Calculated properties

According to GGA-PBEsol, Ni3La4O10 [I4/mmm, No. 139] (+1% [001] uniaxial strain) has a mean transverse strain of -0.311 %. According to rigid-ion Morse (force field), AlZnScO4 [R3m, No. 160] (under biaxial strain of -1.5% in the (0001) plane) has an energy relative to the unstrained cell of 4.724 meV/atom and a mean in-plane stress, positive in tension of -4.867 GPa. According to PET-OMAD-S (machine-learned potential), ReWTaP3 [Cm, No. 8] (remark: without LO-TO splitting) has a top optical phonon of 433 cm⁻¹. At the Stillinger-Weber (force field) level, cubic GaN (under biaxial strain of +1% in the (110) plane) shows a volume of 11.6 Å³ per atom. In the lab, unstrained GaN (P63mc) shows a volume of 11.52 Å³/atom (diffraction). At the GW (G0W0@PBE) level, BVO4 [I-4, No. 82] shows a theoretical band gap of 5.17 eV. At the GGA-PBE level, Al2NiCo [Cmcm, No. 63] shows a volume of 11.9 Å³ per atom. According to GGA-PBEsol, PbSnNa2I6 [P4/mmm, No. 123] has a lattice constant a of 8.701 Å, a lattice constant c of 6.181 Å, a density of 4.021 g/cm³ and a mean distance to the nearest neighbour of 3.320 Å. According to GGA-PBEsol, In6P5As [C222, No. 21] (under biaxial strain of +2% in the (001) plane) has a lattice constant a of 6.028 Å, a lattice constant b of 18.07 Å, a lattice constant c of 5.775 Å, a density of 4.849 g/cm³, a mean distance to the nearest neighbour of 2.567 Å and a shortest distance from In to its first shell of neighbours of 2.560 Å. At the r²SCAN level, CSi2 [P3m1] shows an elastic Debye temperature of 793.0 K. At the GGA-PBEsol level, AgKF2 [P-3m1, No. 164] shows a volume of 16.4 Å³ per atom. According to PET-MAD-S 1.6+D3(BJ) (machine-learned potential), SnMgO2 [Imma, No. 74] (at 4 GPa) has a volume of 14.8 Å³ per atom. According to optB88-vdW, NiAs-type CrTe [P63/mmc] (+2% uniaxial strain along [11-20], other dimensions held) has a density of states within about 0.2 eV of the Fermi level of 0.488 states/eV per atom, a mean Fermi velocity of 3.715 10⁵ m/s, a spin polarisation near the Fermi level of 60.63 % and a largest spin moment on one atom of 3.699 μB. Measurements on unstrained CrTe (NiAs type, P63/mmc) find an ordered moment of 2.45 μB (for Cr). According to PET-MAD-S 1.6 (machine-learned potential), B3SbAs2 [Imm2, No. 44] has a volume of 15.1 Å³ per atom. At the r²SCAN level, NiGe [P2_13, No. 198] shows a density of states within about 0.2 eV of the Fermi level of 0.353 states/eV per atom. At the GGA-PBEsol level, Hf3SiO8 [C2/m] shows a mean distance from the Hf site to its 6 nearest neighbours of 2.070 Å. At the PBE+D3(BJ) level, ZrHfS2Se2 [Pm, No. 6] (+2.4% [010] uniaxial strain) (remark: without LO-TO splitting) shows a top optical phonon of 300 cm⁻¹.